Computed values

crystal  space group  system  theory  result  measured
TaRuN  P4/nmm  -  PET-OMat-S (machine-learned potential)  stiffness matrix element C44 136.6 GPa; VRH Poisson's ratio 0.262; v_L (polycrystal) 6.097 km/s; v_t (polycrystal) 3.462 km/s; elastic Debye temperature θ_D 498.1 K  -
LiCu2  P6/mmm  -  PET-OMat-S (machine-learned potential)  stiffness matrix element C44 2.77 GPa; VRH Poisson's ratio 0.399  -
B11 ZrAg  P4/nmm  -  PET-OMAD-S (machine-learned potential)  stiffness matrix element C44 72.86 GPa; VRH Poisson's ratio 0.320; v_L (polycrystal) 4.464 km/s; v_t (polycrystal) 2.298 km/s; elastic Debye temperature θ_D 285.3 K  -
InCu₂Sb  P6̄m2  -  PET-OMat-S (machine-learned potential)  stiffness matrix element C44 41.08 GPa; VRH Poisson's ratio 0.334; v_L (polycrystal) 3.926 km/s; v_t (polycrystal) 1.959 km/s; elastic Debye temperature θ_D 244.7 K  -
In₂GaN₃  I4̄m2  -  PET-OMAD-S (machine-learned potential)  stiffness matrix element C44 85.18 GPa; VRH Poisson's ratio 0.313; H_V (empirical estimate) 9.307 GPa; v_L (polycrystal) 5.804 km/s; v_t (polycrystal) 3.027 km/s; elastic Debye temperature θ_D 417.9 K  -
AlB2-type VB2  P6/mmm  -  PET-OMAD-S (machine-learned potential)  stiffness matrix element C44 234.8 GPa; maximum phonon frequency at Γ (simulation cell) 947.9 cm-1; VRH Poisson's ratio 0.176; v_L (polycrystal) 10.65 km/s; v_t (polycrystal) 6.683 km/s; elastic Debye temperature θ_D 1111 K  Debye temperature = 880 K
CsCl-type BePd  -  -  PBEsol  stiffness matrix element C44 89.67 GPa; VRH Poisson's ratio 0.334; v_L (polycrystal) 5.744 km/s; v_t (polycrystal) 2.867 km/s; elastic Debye temperature θ_D 431.1 K  -
rock-salt CsF  Fm-3m  -  PBEsol  stiffness matrix element C44 7.68 GPa; VRH Poisson's ratio 0.316; v_L (polycrystal) 2.919 km/s; v_t (polycrystal) 1.515 km/s; elastic Debye temperature θ_D 169.4 K  C44 = 7.03 GPa (NaCl structure), Poisson's ratio = 0.318 (Voigt-Reuss-Hill average of Haussühl's measured elastic constants), Debye temperature = 245 K
CoAgAl₃  P3m1  -  MACE-MPA-0 (machine-learned potential)  stiffness matrix element C44 64.07 GPa; VRH Poisson's ratio 0.277; v_L (polycrystal) 6.241 km/s; v_t (polycrystal) 3.466 km/s; elastic Debye temperature θ_D 461.2 K  -
diniobium carbide (Nb₂C)  P3̄m1  -  SevenNet-0 (machine-learned potential)  stiffness matrix element C44 39.31 GPa; VRH Poisson's ratio 0.370; v_L (polycrystal) 6.185 km/s; v_t (polycrystal) 2.807 km/s; elastic Debye temperature θ_D 387.9 K  NbC0.5 (alloy, rhombic): Debye temperature = 662 K (calorimetric)
palladium (Pd)  Fm3̄m  under an applied pressure of 8 GPa  PBEsol  stiffness matrix element C44 90.74 GPa; VRH Poisson's ratio 0.383; v_L (polycrystal) 5.117 km/s; v_t (polycrystal) 2.229 km/s; elastic Debye temperature θ_D 310.7 K  Pd (Fm-3m) at ambient pressure: C44 = 71.2 GPa (single crystal), longitudinal speed of sound = 4.57 km/s (ultrasonic); Pd (fcc, Fm-3m) at ambient pressure: Poisson's ratio = 0.39 (298 K, annealed), transverse speed of sound = 1900 m/s, Debye temperature = 275 K (calorimetric, approximate)
Cu  Fm-3m  at 4.5 GPa  PBEsol  stiffness matrix element C44 101.8 GPa; VRH Poisson's ratio 0.345; v_L (polycrystal) 5.352 km/s; v_t (polycrystal) 2.600 km/s; elastic Debye temperature θ_D 390.3 K  Cu (Fm-3m) at ambient pressure: C44 = 75 GPa (from elastic measurements), Poisson's ratio = 0.35 (298 K), longitudinal speed of sound = 4.76 km/s (293 K, ultrasonic), transverse speed of sound = 2.27 km/s (approximate), Debye temperature = 347 K (compiled low-temperature limit)
BAl2AsSb2  I-4m2  -  PBEsol  stiffness matrix element C44 49.61 GPa; VRH Poisson's ratio 0.264; H_V (empirical estimate) 6.048 GPa; v_L (polycrystal) 5.235 km/s; v_t (polycrystal) 2.963 km/s; elastic Debye temperature θ_D 343.7 K  -
RuCuAl₂  P4/mmm  -  PET-OMat-S (machine-learned potential)  stiffness matrix element C44 99.35 GPa; VRH Poisson's ratio 0.263; v_L (polycrystal) 6.309 km/s; v_t (polycrystal) 3.576 km/s; elastic Debye temperature θ_D 498.2 K  -
MgCuSn  F4̄3m  -  PBEsol  stiffness matrix element C44 39.77 GPa; VRH Poisson's ratio 0.272; v_L (polycrystal) 4.592 km/s; v_t (polycrystal) 2.571 km/s; elastic Debye temperature θ_D 316.9 K  -
Hg2ZnSe3  P3m1  -  PBEsol  stiffness matrix element C44 15.54 GPa; VRH Poisson's ratio 0.358; v_L (polycrystal) 3.251 km/s; v_t (polycrystal) 1.527 km/s; elastic Debye temperature θ_D 171.2 K  -
Pb₃Se₂Te  P3̄m1  -  PET-OMAD-S (machine-learned potential)  stiffness matrix element C44 43.12 GPa; VRH Poisson's ratio 0.272; v_L (polycrystal) 3.034 km/s; v_t (polycrystal) 1.699 km/s; elastic Debye temperature θ_D 181.2 K  -
In₃AlSb₄  P4̄m2  -  PBEsol  stiffness matrix element C44 28.56 GPa; VRH Poisson's ratio 0.289; H_V (empirical estimate) 3.307 GPa; v_L (polycrystal) 3.708 km/s; v_t (polycrystal) 2.020 km/s; elastic Debye temperature θ_D 208.7 K  -
graphite (carbon)  P6₃/mmc  -0.5% equibiaxial strain in (0001)  rev-vdW-DF2  stiffness matrix element C44 2.40 GPa; elastic strain energy 2.033 meV per atom; average in-plane stress (tensile positive) -6.421 GPa; VRH Poisson's ratio 0.218  unstrained C (graphite, P63/mmc): C44 = 4.5 GPa, Poisson's ratio = 0.31 (polycrystal, 298 K, isotropic graphite, extrapolated to zero porosity)
NbRhCoAl  P4mm  -  MACE-MPA-0 (machine-learned potential)  stiffness matrix element C44 91.83 GPa; VRH Poisson's ratio 0.313; v_L (polycrystal) 6.162 km/s; v_t (polycrystal) 3.212 km/s; elastic Debye temperature θ_D 444.1 K  -
CaRh₂P₂  I4/mmm  -  PET-OMAD-S (machine-learned potential)  stiffness matrix element C44 81.12 GPa; VRH Poisson's ratio 0.270; v_L (polycrystal) 6.006 km/s; v_t (polycrystal) 3.372 km/s; elastic Debye temperature θ_D 450.4 K  -
chalcopyrite copper gallium diselenide  I4̄2d  -  PET-OMAD-S (machine-learned potential)  stiffness matrix element C44 38.40 GPa; VRH Poisson's ratio 0.319; v_L (polycrystal) 4.289 km/s; v_t (polycrystal) 2.209 km/s; elastic Debye temperature θ_D 264.9 K  Debye temperature = 275 K (chalcopyrite)
NiRuCu₂  I4/mmm  -  MACE-MPA-0 (machine-learned potential)  stiffness matrix element C44 106.5 GPa; VRH Poisson's ratio 0.346; v_L (polycrystal) 5.277 km/s; v_t (polycrystal) 2.562 km/s; elastic Debye temperature θ_D 371.1 K  -
WMo₃N₄  P6̄m2  -  MACE-MPA-0 (machine-learned potential)  stiffness matrix element C44 195.0 GPa; VRH Poisson's ratio 0.289; v_L (polycrystal) 8.026 km/s; v_t (polycrystal) 4.370 km/s; elastic Debye temperature θ_D 675.0 K  -